Simulation summary

Crystal & Space group & System & Theory & Remark & Result & expt. \\
\hline
In₂CTe & R3m & under biaxial strain of +1.5% in the (0001) plane & DFT (PBEsol) & - & DOS within ~0.2 eV of EF 0.018 states/eV per atom; strain energy per atom 4.336 meV/atom; mean in-plane stress σ∥ (positive = tensile) 1.908 GPa & - \\
Sb₂Se₂Te & R3m & under biaxial strain of +2% in the (0001) plane & PBE+D3(BJ) & - & out-of-plane strain ε⊥ for the (0001) orientation -2.146 % & - \\
Sn2ZrPbO6 & Fm-3m & - & DFT (PBEsol) & - & electron band mass 0.25 m_e & - \\
Y₆PtNi₁₂Al₄ & Im3̄m & - & DFT (PBE) & - & cell length a 9.028 angstrom & - \\
Ti₂CSi & Pmmn & pressurized to 3 GPa & r2SCAN meta-GGA & - & cell length a 2.982 angstrom; b lattice parameter 4.807 angstrom; cell parameter along the c axis 7.242 angstrom; calculated density 4.345 g/cm3; mean NN distance 2.177 angstrom & - \\
Sc2InPAs2 & P-6m2 & - & SevenNet-l3i5 (machine-learned potential) & - & cell volume per atom 26.4 Å³ per atom & - \\
PbCaZr₂O₆ & I4̄2m & - & WC & doubtful: it includes the strain energy of another functional's geometry & formation energy -2.94 eV atom⁻¹ & - \\
body-centered cubic titanium & - & - & DFT (PBEsol) & - & cell volume per atom 16.5 Å³ per atom & volume 17.68 Å³/atom (298 K, diffraction) \\
ordered Sn₀.₅Ge₀.₅S₀.₅Se₀.₅ & Pmc2₁ & - & rev-vdW-DF2 & - & cell length a 3.914 angstrom; b lattice parameter 4.494 angstrom; cell parameter along the c axis 10.99 angstrom; calculated density 5.195 g/cm3; mean NN distance 2.574 angstrom; shortest center-to-vertex distance in the Ge coordination polyhedron 2.508 angstrom & - \\
ordered Ge₀.₅Sn₀.₅O₂ & P2₁/c & - & DFT (PBE) & without LO-TO splitting & top zone-centre optical mode 741 cm-1 & - \\
TaNbCN & P3m1 & - & DFT (PBEsol) & without LO-TO splitting & top zone-centre optical mode 666 cm-1 & - \\
hcp aluminum & P6₃/mmc & - & DFT (PBEsol) & - & calculated density 2.735 g/cm3; mean NN distance 2.819 angstrom; cell length a 2.819 angstrom; cell parameter along the c axis 4.759 angstrom; Al-site bond length averaged over the 12 nearest neighbours 2.851 angstrom & Al (fcc, Fm-3m): density 2.7 g/cm³ \\
SnSi₂Ge₃ & C222 & - & revPBE & - & cell volume per atom 24.9 Å³ per atom & - \\
ordered CsCl₀.₂₅Br₀.₇₅ & Cmmm & under biaxial strain of -1.5% in the (001) plane & DFT (PBE) & doubtful & directional harmonic mean hole mass ⟨1/mh*⟩⁻¹ 1.627 m_e & - \\
Cu2NF & P-4m2 & - & DFT (PBE) & - & cell volume per atom 12.1 Å³ per atom & - \\
hafnium mononitride & P6₃/mmc & - & DFT-LDA & doubtful & mean magnitude of the group velocity on the Fermi surface 4.970 10⁵ m/s & - \\
CdZnSe2 & P63mc & -3% biaxial strain in the (0001) plane & PET-OMat-S (machine-learned potential) & - & strain energy per atom 13.93 meV/atom; mean in-plane stress σ∥ (positive = tensile) -2.892 GPa & - \\
zirconium orthosilicate & Pmc2₁ & - & RPBE & - & cell volume per atom 15.4 Å³ per atom & ZrSiO4 (I41/amd): volume 10.90 Å³/atom (diffraction) \\
PtNi3Ge4 & Pm & - & r2SCAN+rVV10 & - & formation energy -0.33 eV atom⁻¹ & - \\
ordered Hf₀.₂₅Zr₀.₅Ti₀.₂₅O₂ & P4̄2m & under uniaxial strain of +1.5% in the [001] direction & DFT (PBEsol) & - & cell length a 5.026 angstrom; cell parameter along the c axis 5.109 angstrom; calculated density 6.906 g/cm3; mean NN distance 1.995 angstrom; shortest center-to-vertex distance in the Zr coordination polyhedron 2.088 angstrom; longest Zr–neighbour distance in the first coordination sphere 2.339 angstrom & - \\
K3SbTe4 & I-43m & - & DFT (PBEsol) & - & formation energy -0.62 eV atom⁻¹ & - \\
MgLa2TiO6 & P21/c & +0.75% shear strain between [010] and [100] & DFT (PBE) & - & theoretical band-gap energy 3.30 eV & - \\
Ti4GaC2Bi & P-6m2 & - & RPBE & - & cell volume per atom 15.3 Å³ per atom & - \\
HfSn₃O₈ & Cmmm & pressurized to 4.5 GPa & DFT (PBEsol) & - & directional harmonic mean hole mass ⟨1/mh*⟩⁻¹ 0.987 m_e & - \\